Simulation summary

Q: What does DFT-r2SCAN give for V8MoRu2 (C2/m)?
A: The wavelength (dip in reflectance) is 470 nm and the reflectance (dip in reflectance) is 58 %.

Task: estimate the DFT-r2SCAN result for orthorhombic PtFe5 (Cmmm).
Answer: permittivity at 633 nm (ε1) -3.5 and permittivity at 633 nm (ε2) 18

Task: estimate the GW (G0W0 from r2SCAN) result for GeAs4S8 (F-43m).
Answer: calculated least direct gap 2.06 eV, quasiparticle weight at valence top 0.74, quasiparticle weight at conduction bottom 0.77, calculated band gap with spin-orbit coupling 1.47 eV and calculated least direct gap with spin-orbit coupling 2.05 eV

Task: estimate the r2SCAN+rVV10 result for Sr2In3PaSe6 (C2/m).
Answer: calculated band gap 1.03 eV

Q: What does r2SCAN + spin-orbit coupling give for orthorhombic BiAu2Rb4Sb (Amm2)?
A: The r2SCAN gap with the coupling is 1.28 eV.

Q: What does DFT-r2SCAN give for tetragonal SnPt6Rh (P4/mmm)?
A: The elastic constant (C11) is 295 GPa, the elastic constant (C12) is 201 GPa, the elastic constant (C13) is 206 GPa, the elastic constant (C33) is 290 GPa, the elastic constant (C44) is 67.3 GPa and the elastic constant (C66) is 79.0 GPa.

Task: estimate the DFT-r2SCAN result for tetragonal BaHCl (barium hydride chloride) (P4/nmm).
Answer: field gradient Vzz (Ba) 0.32 ×10²¹ V/m², field gradient's asymmetry (Ba) 0.00, quadrupole coupling size (Ba) 1.80 MHz, highest NQR line (Ba) 0.900 MHz, field gradient Vzz (H) 0.00 ×10²¹ V/m² and field gradient Vzz (Cl) -0.96 ×10²¹ V/m²

Q: What does DFT-r2SCAN give for orthorhombic Al2Pt6Ni (Fmmm)?
A: The largest spin moment within a sphere is 0.70 μB.

Task: estimate the DFT-r2SCAN result for CoAu2Zn5 (I4/mmm).
Answer: formation energy -0.10 eV/atom

Task: estimate the r2SCAN+rVV10 result for hexagonal MoTaSe2S2 (P-6m2).
Answer: mean Bader basin volume (Ta) 12.6 Å³, mean Bader basin volume (Mo) 13.8 Å³, mean Bader basin volume (Se) 24.0 Å³ and mean Bader basin volume (S) 23.1 Å³

Q: What does DFT-r2SCAN give for monoclinic AuSe (gold monoselenide) (C2/c)?
A: The volume is 22.8 Å³/atom.
In the lab, AuSe (C2/m) shows a volume of 23.02 Å³/atom (diffraction).

Task: estimate the DFT-r2SCAN result for SrPt2AlGe (P4/nmm).
Answer: interband ε2 (3 eV) 6.6 and interband ε2 (5 eV) 5.0

Task: estimate the r2SCAN+U result for triclinic V2PaSr3O9 (P1).
Answer: electron mass (at 19° from [1−10]) 5.6 m_e, electron mass (along [11−1]) 24 m_e and electron mass (at 24° from [101]) 26 m_e

Task: estimate the r2SCAN+U shifted to the HSE06 gap result for tetragonal UTl3F8 (I4/mmm).
Answer: onset of direct absorption at 1 per μm 3.03 eV, calculated onset above band gap 0.10 eV, onset of direct absorption at 10 per μm 4.05 eV, direct absorption at 589 nm 0.00 per μm and efficiency of an ideal solar cell 0.5 μm thick by direct absorption 1.8 %

Task: estimate the DFT-r2SCAN result for triclinic Ti4Ca4GeSi3O20 (P1).
Answer: field gradient Vzz (Ge) 2.42 ×10²¹ V/m², field gradient's asymmetry (Ge) 0.45, quadrupole coupling size (Ge) 11.5 MHz and highest NQR line (Ge) 1.88 MHz

Task: estimate the DFT-r2SCAN result for ZrTi2Rh (Immm).
Answer: states at the Fermi level per eV per atom of its element (Zr 4d) 0.53, states at the Fermi level per eV per atom of its element (Ti 3d) 0.90 and states at the Fermi level per eV per atom of its element (Rh 4d) 0.37